Computed values

K2HgGeSe4 (I-42m) by HSEsol => mean atomic volume 27 Å³/atom
SbTe5 (P2/m) by r2SCAN+rVV10 => mean atomic volume 32 Å³/atom
Mg-Pd-Au compound Mg2Pd3Au (Cmmm) by r2SCAN => mean atomic volume 16 Å³/atom
Dy3GaO6 (dysprosium gallium oxide) (Cmc2_1) by r2SCAN0 => mean atomic volume 13 Å³/atom; vs expt.: volume 13.43 Å³/atom (diffraction)
CsNbOBr4 (C2) by HSE06 => mean atomic volume 35 Å³/atom
KIn2Se2 (potassium indium selenide) (R-3m), non-spin-polarized by r2SCAN+rVV10 => mean atomic volume 28 Å³/atom
kyawthuite (BiSbO4) (C2/c) by r2SCAN+rVV10 => mean atomic volume 13 Å³/atom; vs expt.: volume 12.86 Å³/atom (293 K, diffraction)
SnGe4Te4Se (R3m) by HSE06+D3 => mean atomic volume 26 Å³/atom
Nd6TmS8 (neodymium thulium sulfide) (Fm-3m) by r2SCAN => mean atomic volume 25 Å³/atom
WAs14O24 (P1) by HSE06 => mean atomic volume 19 Å³/atom
K2Zn3GeP4 (Cm) by r2SCAN+rVV10 => mean atomic volume 22 Å³/atom
NdBi2O4Cl (P4/mmm) by r2SCAN+rVV10 => mean atomic volume 17 Å³/atom; vs expt.: volume 17.16 Å³/atom (diffraction)
α-Mg2GeO4 by r2SCAN+U => mean atomic volume 11 Å³/atom; vs expt.: Mg2GeO4 (Fd-3m): volume 10.01 Å³/atom (diffraction)
double perovskite Ba2TmNbO6 by r2SCAN => mean atomic volume 15 Å³/atom
Ir-Bi compound IrBi3 (Pnma) by LDA => mean atomic volume 26 Å³/atom
Ca-Cu-Ga compound CaCuGa4 (Cmcm) by r2SCAN => mean atomic volume 18 Å³/atom